Computed values

Task: estimate the PBE result for LiP₅ (space group #33).
Answer: volume 19.4 Å³/atom
Measurements on LiP5 (Pna21) find a volume of 18.74 Å³/atom (diffraction).

Q: What does TPSS give for MnNa₆Te₄ (space group #186)?
A: The calculated widest gap near the Fermi level is 1.619 eV and the calculated gap between filled and empty levels is 1.619 eV.

Q: What does r²SCAN+rVV10 give for Si incorporated on the Sb sublattice in paraelectric antimony sulfoiodide (sublattice concentration 1/8)?
A: The net spin moment of the cell is 1 μB and the largest spin moment on one atom is 0.265 μB.

Task: estimate the PBEsol result for Al3GaTe4 (space group I422).
Answer: volume 26.4 Å³/atom

Task: estimate the CHGNet 0.3.0 (machine-learned potential) result for ilmenite cobalt titanate.
Answer: volume 10.6 Å³/atom
As measured, CoTiO3 (R-3) has a volume of 10.27 Å³/atom (diffraction).

Q: What does PBEsol give for SiGe₃N₄O₂ (space group #1) (remark: doubtful)?
A: The hole mass (harmonic mean over directions) is 2.506 m_e.

Q: What does PBE give for BaGa2As2 (space group P21/c)?
A: The shortest distance between two atoms is 2.543 Å.

Q: What does HSE06@PBE give for the (010) surface of Ta2O5 (space group Cmmm) (13.1 Å film)?
A: The electron affinity is 4.05 eV.
When Ta2O5 (phase not stated) is measured, the electron affinity is 3.3 eV.

Q: What does PBE give for Si₂GeO₆ (space group #21) (remark: doubtful: it includes the strain energy of another functional's geometry)?
A: The energy of mixing from SiO2 and GeO2 in the P6222 structure is 4.738 meV/atom.

Task: estimate the r2SCAN result for H₄CoO₂Cl₂ (space group #12).
Answer: lattice constant a 7.403 Å, lattice constant b 8.380 Å, lattice constant c 3.522 Å and β of the conventional cell 99.10 °
Experiment gives it a = 7.315, b = 8.544, c = 3.581 Å (electron diffraction, on the paper's own axes).

Task: estimate the PBE result for AlSb (aluminum antimonide) (space group #216).
Answer: volume 30.3 Å³/atom
Experiment gives it a volume of 28.86 Å³/atom (diffraction).

Task: estimate the r2SCAN result for a neutral Al-on-Ga antisite defect (site 1 of 2) in AlGa₂InSb₄ (space group #160) (calculated in a cell of 32 atoms).
Answer: mean outward shift of the defect site's first shell of neighbours 0.008 Å and largest shift of a host atom 0.010 Å